crystal  symmetry  case  theory  remark  maximum zone-center phonon frequency (no LO-TO splitting) [cm-1]  experiment
AgCuGa2Se4  I-42m  on the lattice of AgCuAl2Se4  PET-MAD-S 1.6+D3(BJ) (machine-learned potential)  without LO-TO splitting  260  -
orthorhombic Ti3S  Cmcm  -  DFT (r2SCAN)  without LO-TO splitting  386  -
tetragonal MoCuAl4  I4/mmm  -  PET-MAD-S 1.6 (machine-learned potential)  without LO-TO splitting  380  -
monoclinic MgAlSiN3  P2_1  -  PET-MAD-S 1.6 (machine-learned potential)  without LO-TO splitting  883  -
SiGe8C  R3m  -  PET-OMAD-S (machine-learned potential)  without LO-TO splitting  612  -
orthorhombic BeHgS2  Pmc2_1  -  hybrid DFT (HSE06)  without LO-TO splitting  579  -
rhombohedral BeZn4S4Se  R3m  -  DFT (r2SCAN)  without LO-TO splitting  587  -
delafossite PdCoO2  R-3m  under uniaxial strain of +1% in the [0001] direction  PET-OMat-S (machine-learned potential)  without LO-TO splitting  667  unstrained PdCoO2 (delafossite, R-3m): highest zone-centre phonon 730 cm⁻¹ (single crystal)
orthorhombic In4GaP4Sb  Imm2  -  DFT (PBEsol)  without LO-TO splitting  325  -
In5AlN3P3  P3m1  +3.6% shear strain between [0001] and [1-100]  PET-OMat-S (machine-learned potential)  without LO-TO splitting  665  -
trigonal YHfNbO6  P-31c  fixed LaHfNbO6 cell  DFT (r2SCAN)  without LO-TO splitting  676  -
Zn3Ga2Se6  R3  +2% uniaxial strain along [0001]  DFT (PBEsol)  without LO-TO splitting  247  -
trigonal Eu3Mg2Cu2P4  P-3m1  fixed Ba3Mg2Cu2P4 cell  DFT (r2SCAN)  without LO-TO splitting  302  -
trigonal RaAlO6I  P312  -  r2SCAN+D4  without LO-TO splitting  723  -
orthorhombic RuAl2  Fddd  under biaxial strain of -1% in the (001) plane  DFT (r2SCAN)  without LO-TO splitting  481  -
tetragonal BeZnGe2As4  I-42m  -  DFT (PBEsol)  without LO-TO splitting  531  -
CO2  C2  -  DFT (r2SCAN)  without LO-TO splitting  1316  CO2 (alpha-CO2 (cubic), Pa-3): highest zone-centre phonon 2344 cm⁻¹ (film, 65 K, infrared transmission spectroscopy)
α-PbO2-type magnesium fluoride  -  -  DFT (r2SCAN)  without LO-TO splitting  535  MgF2 (rutile, P42/mnm): highest zone-centre phonon 511.2 cm⁻¹ (single crystal, 300 K, Raman spectroscopy)
trigonal LiZrSe2  P-3m1  under uniaxial strain of +0.75% in the [0001] direction  DFT (PBEsol)  without LO-TO splitting  322  -
ZrSnS3Te  P3m1  -  r2SCAN+D3(BJ)  without LO-TO splitting  325  -
tetragonal Fe2Co2PtNi  P4/mmm  -  DFT (PBEsol)  without LO-TO splitting  293  -
SnGe5  Imm2  +4.5% biaxial strain in the (010) plane, other dimensions held  PET-MAD-S 1.6 (machine-learned potential)  without LO-TO splitting  255  -
MgGa2SiN4  I-42m  +1.5% biaxial strain in the (001) plane  DFT (PBEsol)  without LO-TO splitting  789  -
orthorhombic Cs2H2FI3  Fmm2  -  DFT (PBEsol)  without LO-TO splitting  3051  -
rhombohedral Li3MoO3F3  R3  at p = 6 GPa  DFT (r2SCAN)  without LO-TO splitting  958  -
tetragonal PdPtAgGa  I4/mmm  under biaxial strain of -1% in the (001) plane  DFT (r2SCAN)  without LO-TO splitting  227  -
monoclinic Ta2Se3  P2_1/m  (010) in-plane biaxial strain of -3%, no out-of-plane cell relaxation  DFT (r2SCAN)  without LO-TO splitting  293  -
wurtzite MgSe  P63mc  +2% biaxial strain in the (0001) plane, other dimensions held  DFT (r2SCAN)  without LO-TO splitting  280  -
AgSnGaF6  P312  -  PET-MAD-S 1.6 (machine-learned potential)  without LO-TO splitting  517  -
GaAl3P2As2  R3m  on the lattice of GaAl3P2Sb2  DFT (PBEsol)  without LO-TO splitting  382  -
hexagonal Nb3Co2Al3  P-62m  -  DFT (r2SCAN)  without LO-TO splitting  333  -
rock-salt GaTe  Fm-3m  -2% uniaxial strain along [111]  PET-OMat-S (machine-learned potential)  without LO-TO splitting  78  unstrained GaTe (monoclinic layered, C2/m): highest zone-centre phonon 283 cm⁻¹ (single crystal, 300 K, micro-Raman)